Calculated properties

PBEsol gives O4SbSc in Cmmm (on the lattice of ScBiO4) (remark: without LO-TO splitting) a highest phonon wavenumber at q = 0 (without LO–TO splitting) of 658 cm⁻¹.
PBEsol gives Hg2Mg2Se3Te in P3m1 (+1% biaxial strain in the (0001) plane) (remark: without LO-TO splitting) a highest phonon wavenumber at q = 0 (without LO–TO splitting) of 297 cm⁻¹.
PET-OMat-S (machine-learned potential) gives Nb2Mo4CuPt in Pmmm (remark: without LO-TO splitting) a highest phonon wavenumber at q = 0 (without LO–TO splitting) of 312 cm⁻¹.
PET-OMat-S (machine-learned potential) predicts that Ag2LaSi2 in I4/mmm (remark: without LO-TO splitting) has a highest phonon wavenumber at q = 0 (without LO–TO splitting) of 416 cm⁻¹.
r²SCAN gives Cl5FKPdRb2 in Cm (remark: without LO-TO splitting) a highest phonon wavenumber at q = 0 (without LO–TO splitting) of 454 cm⁻¹.
PBEsol predicts that zinc silicon diarsenide (ZnSiAs2) in R3m (+1% biaxial strain in the (11-20) plane) (remark: without LO-TO splitting) has a highest phonon wavenumber at q = 0 (without LO–TO splitting) of 419 cm⁻¹.
r²SCAN gives AuPd4 in I4/mmm (remark: without LO-TO splitting) a highest phonon wavenumber at q = 0 (without LO–TO splitting) of 191 cm⁻¹.
EAM (force field) gives MgTiZr2 in P4/mmm (remark: without LO-TO splitting) a highest phonon wavenumber at q = 0 (without LO–TO splitting) of 289 cm⁻¹.
PBEsol predicts that CuTa2W2 in C2/m (on the lattice of Ta2W2Mo) (remark: without LO-TO splitting) has a highest phonon wavenumber at q = 0 (without LO–TO splitting) of 181 cm⁻¹.
HSE06 gives HfN2STi in I4mm (-1% biaxial strain in the (001) plane) (remark: without LO-TO splitting) a highest phonon wavenumber at q = 0 (without LO–TO splitting) of 700 cm⁻¹.
PBEsol predicts that Mg4O9Ta2 in P6_3/m (remark: without LO-TO splitting) has a highest phonon wavenumber at q = 0 (without LO–TO splitting) of 824 cm⁻¹. As measured, Mg4O9Ta2 (P-3c1) has a highest zone-centre phonon of 823 cm⁻¹ (powder, 84 K, Raman scattering).
PET-OMAD-S (machine-learned potential) predicts that ordered InAs0.5Sb0.5 in P3m1 (remark: without LO-TO splitting) has a highest phonon wavenumber at q = 0 (without LO–TO splitting) of 198 cm⁻¹.
HSE06 gives Hf2AgIn in P4/mmm (remark: without LO-TO splitting) a highest phonon wavenumber at q = 0 (without LO–TO splitting) of 157 cm⁻¹.
PBEsol predicts that BeCd3S2Te2 in P3m1 (at 6 GPa) (remark: without LO-TO splitting) has a highest phonon wavenumber at q = 0 (without LO–TO splitting) of 609 cm⁻¹.
LDA predicts that Ga2InZr in P4/mmm (remark: without LO-TO splitting) has a highest phonon wavenumber at q = 0 (without LO–TO splitting) of 212 cm⁻¹.
PBEsol gives MgS2Se3Zn4 in R3m (remark: without LO-TO splitting) a highest phonon wavenumber at q = 0 (without LO–TO splitting) of 351 cm⁻¹.
r²SCAN gives Ag2HfO6W in R-3 (on the lattice of Na2HfWO6) (remark: without LO-TO splitting) a highest phonon wavenumber at q = 0 (without LO–TO splitting) of 928 cm⁻¹.
r²SCAN predicts that CaLi2Na2P2 in R-3m (on the lattice of Na2Li2SrP2) (remark: without LO-TO splitting) has a highest phonon wavenumber at q = 0 (without LO–TO splitting) of 384 cm⁻¹.
HSE06 predicts that IrO3Pb2 in Immm (remark: without LO-TO splitting) has a highest phonon wavenumber at q = 0 (without LO–TO splitting) of 777 cm⁻¹.
PBEsol gives C3Hf2Ti2 in I4/mmm (remark: without LO-TO splitting) a highest phonon wavenumber at q = 0 (without LO–TO splitting) of 756 cm⁻¹.
PET-OMat-S (machine-learned potential) gives AuBa2CoN in P4/mmm (at 3 GPa) (remark: without LO-TO splitting) a highest phonon wavenumber at q = 0 (without LO–TO splitting) of 768 cm⁻¹.
HSE06 gives CsPSSe2 in Immm (remark: without LO-TO splitting) a highest phonon wavenumber at q = 0 (without LO–TO splitting) of 529 cm⁻¹.
r²SCAN predicts that Co2NiAl3 in C2/m (remark: without LO-TO splitting) has a highest phonon wavenumber at q = 0 (without LO–TO splitting) of 416 cm⁻¹.
PET-OMat-S (machine-learned potential) gives strontium disilicide (SrSi2) in R-3m (remark: without LO-TO splitting) a highest phonon wavenumber at q = 0 (without LO–TO splitting) of 425 cm⁻¹.
SevenNet-0 (machine-learned potential) gives CuGeSbTe in R3m (remark: without LO-TO splitting) a highest phonon wavenumber at q = 0 (without LO–TO splitting) of 186 cm⁻¹.
PET-MAD-S 1.6 (machine-learned potential) predicts that MgNSr3 in Pm-3m (remark: without LO-TO splitting) has a highest phonon wavenumber at q = 0 (without LO–TO splitting) of 202 cm⁻¹.
HSE06 predicts that GeMoSi in Cmmm (remark: without LO-TO splitting) has a highest phonon wavenumber at q = 0 (without LO–TO splitting) of 406 cm⁻¹.
PET-MAD-S 1.6 (machine-learned potential) predicts that AlSr2Zn3 in Cm (remark: without LO-TO splitting) has a highest phonon wavenumber at q = 0 (without LO–TO splitting) of 232 cm⁻¹.
r²SCAN gives In3N6Sc2Y in P3m1 (remark: without LO-TO splitting) a highest phonon wavenumber at q = 0 (without LO–TO splitting) of 622 cm⁻¹.
MACE-MPA-0 (machine-learned potential) gives Ir4Sc3Ti in P4/mmm (remark: doubtful: it relaxed to a cell whose proportions differ from the given one's by over 8%; without LO-TO splitting) a highest phonon wavenumber at q = 0 (without LO–TO splitting) of 307 cm⁻¹.
r²SCAN predicts that GaO4Sr2 in I4/mmm (remark: without LO-TO splitting) has a highest phonon wavenumber at q = 0 (without LO–TO splitting) of 616 cm⁻¹.
PET-OMat-S (machine-learned potential) gives Cr2LuSi2 in I4/mmm (remark: without LO-TO splitting) a highest phonon wavenumber at q = 0 (without LO–TO splitting) of 437 cm⁻¹.